Calculations on Ni2B [I4/mcm] (at 6 GPa) with MS-PBEl yield an atomic volume of 8.4 Å3/atom. When Ni2B (I4/mcm) at ambient pressure is measured, the volume is 8.82 Å³/atom (diffraction). With DFT-PBEsol, we obtain for MgV2O6 (magnesium metavanadate) [C2/m] (remark: doubtful) an atomic volume of 13.2 Å3/atom. In the lab, it shows a volume of 11.28 Å³/atom (diffraction). Calculations on Rh3Ti [R-3m] with DFT (r2SCAN) yield an atomic volume of 13.9 Å3/atom. When Rh3Ti (Pm-3m) is measured, the volume is 13.96 Å³/atom (diffraction). With PET-MAD-S 1.6 (machine-learned potential), we obtain for AlGa2Y2N5 [R3m] an atomic volume of 13.8 Å3/atom. With DFT (LDA), we obtain for MgNbPt2 [Cmmm] an atomic volume of 15.3 Å3/atom. Calculations on Hf3S5Se [R3] with DFT (LDA) yield an atomic volume of 21.2 Å3/atom. With hybrid DFT (HSE06), we obtain for InLuYO2 [I4mm] an atomic volume of 20.4 Å3/atom. With DFT-PBEsol, we obtain for Al4GaP5 [I-4] an atomic volume of 20.4 Å3/atom. With DFT (r2SCAN), we obtain for Cu4YIn [F-43m] an atomic volume of 15.4 Å3/atom. With optB88-vdW, we obtain for VHfS2Te2 [P-3m1] an atomic volume of 23.2 Å3/atom. Calculations on KBr2Cl [R-3m] with r²SCANh yield an atomic volume of 45.5 Å3/atom. With SOGGA, we obtain for Ra2LaPO6 [Fm-3m] an atomic volume of 14.0 Å3/atom. With r²SCAN+D3(BJ)-ATM, we obtain for BeRb2Cs2AsP [R3m] an atomic volume of 39.1 Å3/atom. Calculations on 1T-hafnium diselenide [P-3m1] (-3.6% biaxial strain in the (0001) plane) with DFT (LDA) yield an atomic volume of 21.9 Å3/atom. Calculations on In2V6N [Fm-3m] with DFT-PBEsol yield an atomic volume of 13.5 Å3/atom. Calculations on Nb2W3Mo4 [P-3m1] (-1% biaxial strain in the (0001) plane) with DFT (r2SCAN) yield an atomic volume of 16.0 Å3/atom. With DFT (LDA), we obtain for CO2 (carbon dioxide) [P42/mnm] (at 2 GPa) an atomic volume of 11.0 Å3/atom. Experiment gives CO2 (Pa-3) at ambient pressure a volume of 14.82 Å³/atom (150 K, diffraction). Calculations on In2Ti2O7 [C2/m] (-3% biaxial strain in the (001) plane) with hybrid DFT (HSE06) yield an atomic volume of 13.3 Å3/atom. Calculations on AlNiRuTi [F-43m] with DFT (r2SCAN) yield an atomic volume of 13.2 Å3/atom. With DFT (LDA), we obtain for Hg3PbTeSe3 [Cm] an atomic volume of 29.5 Å3/atom. With MACE-MPA-0 (machine-learned potential), we obtain for NiGe2 [Fm-3m] an atomic volume of 16.1 Å3/atom. Calculations on Mg3N2 (magnesium nitride) [P63/mmc] (-2.25% biaxial strain in the (0001) plane) with SevenNet-0 (machine-learned potential) yield an atomic volume of 12.5 Å3/atom. Calculations on GaPt2Sc [P4/mmm] with hybrid DFT (HSE06) yield an atomic volume of 16.2 Å3/atom. Calculations on Ti2C (dititanium carbide) [Pbcn] with DFT (r2SCAN) yield an atomic volume of 13.0 Å3/atom. Calculations on MoSnS2Se2 [P-6m2] with r²SCAN+D3(BJ) yield an atomic volume of 21.5 Å3/atom. With rMS-RPBEl, we obtain for Zn3MgSe3Te [Pmm2] an atomic volume of 25.7 Å3/atom. With TM, we obtain for InScS2 [R3m] an atomic volume of 22.0 Å3/atom. With vdW-DF2, we obtain for In2Cu4La [I4/mmm] an atomic volume of 20.4 Å3/atom. With r²SCAN+D4, we obtain for GaInN2 [Cm] an atomic volume of 13.3 Å3/atom. With DFT-PBEsol, we obtain for half-Heusler PtScSb (-1% biaxial strain in the (110) plane) an atomic volume of 20.7 Å3/atom. Calculations on RuHfSi [Pnma] with DFT (r2SCAN) yield an atomic volume of 15.7 Å3/atom. With SCAN+rVV10, we obtain for PdNaPS4 [I4/mcm] an atomic volume of 22.7 Å3/atom. As measured, it has a volume of 23.33 Å³/atom (diffraction).